| formula | space group | system | method | remark | ω$_{max}$(Γ) [cm-1] | observed |
|---|---|---|---|---|---|---|
| Na$_{2}$ZnSnS$_{4}$ | No. 121 | - | PBEsol+D3(BJ) | without LO-TO splitting | 351 | - |
| MoPt$_{2}$Au | No. 123 | - | HSE06 | without LO-TO splitting | 231 | - |
| DyRh₂PtB | P4/mmm, No. 123 | - | HSE06 | without LO-TO splitting | 576 | - |
| clausthalite (PbSe) | - | +2.4% biaxial strain parallel to (110), zero out-of-plane strain | PET-OMAD-S (machine-learned potential) | without LO-TO splitting | 35 | unstrained PbSe (Fm-3m): zone-centre TO phonon = 44 cm⁻¹ (300 K) |
| Ag$_{2}$CoSn | No. 194 | - | MACE-MPA-0 (machine-learned potential) | without LO-TO splitting | 190 | - |
| Au$_{2}$AgAl | No. 71 | - | SevenNet-0 (machine-learned potential) | without LO-TO splitting | 224 | - |
| Li$_{2}$CdBr$_{4}$ | No. 111 | - | PBEsol | without LO-TO splitting | 332 | - |
| LiYC | No. 216 | - | PET-OMAD-S+D3(BJ) (machine-learned potential) | without LO-TO splitting | 439 | - |
| ZnHg4Se2Te3 | I-4m2 | on the lattice of CdHg4Se2Te3 | r2SCAN | without LO-TO splitting | 167 | - |
| LuAlNb2O8 | Cm | - | PBEsol | without LO-TO splitting | 899 | - |
| MnNi$_{4}$ | No. 71 | - | r2SCAN | without LO-TO splitting | 284 | - |
| LaYCu$_{2}$Se$_{4}$ | No. 164 | - | r2SCAN+D3(BJ) | without LO-TO splitting | 332 | - |
| ordered Mg$_{0.5}$Hg$_{0.5}$Te | No. 115 | biaxially strained by +0.5% in the (001) plane | r2SCAN | without LO-TO splitting | 247 | - |
| antiperovskite La3InO | Pm-3m | at 1.5 GPa | PBEsol | without LO-TO splitting | 369 | - |
| 1T-PdS$_{2}$ | - | using the PdSe$_{2}$ cell parameters | HSE06+D3(BJ) | without LO-TO splitting | 332 | PdS2 (Pbca): highest zone-centre phonon = 482 cm⁻¹ (film, 10 nm, polarized Raman) |
| ScHf$_{4}$N$_{4}$ | No. 87 | - | r2SCAN | without LO-TO splitting | 542 | - |
| ScZn$_{2}$SbSO$_{5}$ | No. 1 | - | r2SCAN | without LO-TO splitting | 666 | - |
| NaCdIrH$_{6}$ | No. 216 | 7.5 GPa | HSE06 | without LO-TO splitting | 2193 | - |
| Ca2CdWO6 | R3 | - | PET-OMat-S (machine-learned potential) | without LO-TO splitting | 757 | - |
| CsGdO$_{2}$ | No. 194 | - | MACE-MPA-0 (machine-learned potential) | without LO-TO splitting | 426 | - |
| NaGdSe$_{2}$ | No. 166 | biaxially strained by -2.4% in the (0001) plane | PBEsol | without LO-TO splitting | 190 | - |
| BaSrPt$_{2}$O$_{6}$ | No. 38 | using the BaCaPt$_{2}$O$_{6}$ cell parameters | r2SCAN | without LO-TO splitting | 671 | - |
| Ti$_{3}$Mg$_{2}$ | No. 166 | - | MACE-MPA-0 (machine-learned potential) | without LO-TO splitting | 276 | - |
| Au5InF8 | I-4 | on the lattice of Ag5InF8 | r2SCAN | without LO-TO splitting | 509 | - |
| AlB$_{4}$N$_{4}$P | No. 160 | shear strain of +2.4% between the [11-20] and [1-100] directions | r2SCAN | without LO-TO splitting | 1156 | - |
| Sn3S2Se4 | P3m1 | -0.5% uniaxial strain along [0001] | r2SCAN+D3(BJ) | without LO-TO splitting | 325 | - |
| Sr$_{2}$MnTeO$_{6}$ | No. 225 | - | r2SCAN | not the ground state; without LO-TO splitting | 711 | - |
| La$_{4}$Al$_{2}$O | No. 139 | - | PBEsol | without LO-TO splitting | 363 | - |
| Li2CdGeSe2S2 | P1 | - | r2SCAN | without LO-TO splitting | 385 | - |
| PtSBr$_{2}$ | No. 11 | biaxially strained by -1% in the (100) plane | LDA | without LO-TO splitting | 391 | - |
| Co$_{2}$GeS$_{4}$ | No. 121 | - | PET-OMat-S (machine-learned potential) | doubtful: it relaxed to a cell whose proportions differ from the given one's by over 8%; without LO-TO splitting | 367 | - |
| Ca$_{4}$Bi$_{6}$O$_{13}$ | No. 38 | - | r2SCAN | without LO-TO splitting | 670 | - |